DFT results

HfSiO4 in I41/amd by PBEsol+SOC (remark: without LO-TO splitting) → highest phonon wavenumber at q = 0 (without LO–TO splitting) 1007 cm^-1 [observed: highest zone-centre phonon 1018 cm⁻¹ (Raman spectroscopy)]